DFT results

* LiTi3O6 (R3), neutral Ti vacancy (site 1 of 3), 40-atom cell, from the pure elements: DFT (PBEsol) E_form 3.5 eV
* Y6LaSbO12 (R-3): LAK (remark: doubtful: it includes the strain energy of another functional's geometry) energy relative to the composition-weighted average of Y3SbO6 and Y3LaO6 in their R-3 forms 10.74 meV atom⁻¹
* Ta2Ni3Al (P63/mmc, No. 194): r2SCAN meta-GGA cell parameter a 4.871 Å, lattice constant c 7.710 Å, crystal density 11.84 g/cm³, nearest-neighbor distance averaged over all atoms 2.493 Å, shortest interatomic contact 2.364 Å
* Cu3Au-type VIr3, Pt replacing Ir, 1 of 24 replaced: r2SCAN meta-GGA cell parameter a 3.812 Å, mean distance between the dopant and its 12 nearest neighbours 2.713 Å, lattice volume change on a per-atom basis 0.207 %
* BaCaMn2O5 (P4/mmm, No. 123), neutral vacancy on the Mn sublattice, 36 atoms per supercell: r2SCAN meta-GGA (remark: not the ground state) average outward displacement of the defect's nearest neighbors 0.219 Å, largest displacement of a host atom 0.318 Å
* Sr3Pd2Sn3 (C2/m): DFT (PBEsol) shortest interatomic contact 2.662 Å
* silver gallium selenide (P-4m2, No. 115), Cd replacing Ga, 1 of 8 replaced: r2SCAN meta-GGA cell parameter a 3.989 Å, lattice constant c 6.314 Å, mean distance between the dopant and its 4 nearest neighbours 2.650 Å, lattice volume change on a per-atom basis 1.282 %
* Hg2Ge2P3As (C2, No. 5): DFT-LDA formation energy 0.0 eV per atom
* Ca4AlSn3 (I4/mcm, No. 140), (101) slab, 13.3 Å thick: r2SCAN+SOC (remark: doubtful: it includes the strain energy of another functional's geometry) γ_surf 0.8 J/m2
* Cd3ZnS3Te (Pm): DFT (PBEsol) orientationally averaged effective hole mass (harmonic average) 0.256 m₀
* LiInI4O12 (P-1), sheet, 1 layer: r2SCAN+D3(BJ)-ATM cleaving energy 0.5 J/m2
* CdZn4S2Se3 (R3m, No. 160), (11-20) slab, 4.0 Å thick: DFT (PBEsol) electron affinity χ 3.5 eV
* Ta2Mo2C3 (P-1): DFT (PBEsol) N(E) within ~0.4 eV of EF 0.401 states/eV per atom
* Ag3Al, (11-20)-oriented slab, thickness ~9 Å, Au replacing the outermost Ag atoms: DFT (PBEsol) nearest-neighbor distance averaged over all atoms 2.648 Å, geometric thickness (center to center of the outermost atoms) 7.511 Å, separation between a replacement atom and the closest atom in the rest of the thin film 2.531 Å
* PtAu4Cu5 (P4/mmm, No. 123), (101) slab, 11.0 Å thick: SCAN+rVV10 workfunction 5.0 eV
* CaYSe2 (P4/mmm), S substituting for Se (next to 4 Ca and 2 Y), 12.5% S: r2SCAN meta-GGA N(E) within ~0.4 eV of EF 0.315 states/eV per atom
* Hf4MoWPb2 (P4/mmm): DFT (PBEsol) cell volume per atom 20 Å³ per atom
* MgAu8Ga2 (C2/m, No. 12), (110) slab, 7.7 Å thick: DFT (PBEsol) N(E) within ~0.2 eV of EF 0.264 states/eV per atom
* AgMnO4 (P21/c), (010) surface, 4.2 Å film: HSE06 hybrid DFT valence band maximum below the vacuum level 7.8 eV
* cesium zirconate (Cmcm, No. 63), Ta replacing Zr, 1 of 6 replaced: v2-sregTM calculated max. energy gap near EF 3.911 eV, calculated energy of the lowest unoccupied state relative to the highest occupied state 0.000 eV
* Ba2Ag4SbAs3 (C222, No. 21), Ge replacing As (5-fold site), 1 of 9 replaced: DFT (PBEsol) N(E) within ~0.4 eV of EF 0.336 states/eV per atom
* alpha′-aluminum hydride, Zn replacing Al (site 1 of 2), 1 of 18 replaced: HSE06 hybrid DFT calculated max. energy gap near EF 2.911 eV, calculated energy of the lowest unoccupied state relative to the highest occupied state 0.569 eV, net spin magnetization integrated over the cell 1 μ_B, maximum local spin moment 0.126 μ_B; vs lab value: undoped AlH3 (R-3c): optical gap 3.72 eV (powder, UV-vis diffuse reflectance absorption edge)
* MgSc2Co (P4/mmm, No. 123), Zr replacing Sc, 1 of 16 replaced: DFT (PBEsol) substitution energy 0.4 eV
* MgHfSb (P4/nmm, No. 129), (001) slab, 22.0 Å thick: DFT (PBEsol) workfunction 3.8 eV
* W4Mo5 (I4/mmm, No. 139), vanadium replacing W, x_V = 12.5%: r2SCAN meta-GGA N(E) within ~0.4 eV of EF 0.516 states/eV per atom
* InSb2Te4, sheet: sX-LDA N(E) within ~0.4 eV of EF 0.352 states/eV per atom
* YCd7Se8 (P4/mmm), far pair: HSE12s N(E) within ~0.4 eV of EF 0.122 states/eV per atom
* Au6Ag15Zn10Ni2 (Cm, No. 8), near configuration: PET-OMAD-S (machine-learned potential) pairwise interaction energy ΔE_int (positive = repulsive) 0.111 eV
* YOs2Si2 (I4/mmm, No. 139), (100) slab, 6.2 Å thick: DFT-LDA (remark: doubtful: it includes the strain energy of another functional's geometry) γ_surf 2.7 J/m2
* Au8AgZn6, (0001)-oriented slab, approximately 11 Å thick, indexed in the ordered unit cell, with Ni on the outermost Au sites: DFT (PBEsol) N(E) within ~0.2 eV of EF 0.493 states/eV per atom
* TiAgIn (C2/m, No. 12), (001) slab, 9.6 Å thick: r2SCAN meta-GGA (remark: doubtful: a label or description may not fit the structure that was computed) nearest-neighbor distance averaged over all atoms 2.823 Å, slab thickness between the outermost nuclei 7.469 Å, shortest interatomic contact 2.690 Å
* pseudobrookite magnesium dititanate, Ga replacing Mg, 1 of 6 replaced: DFT-LDA (remark: doubtful) net spin magnetization integrated over the cell 0.122 μ_B, maximum local spin moment 0.025 μ_B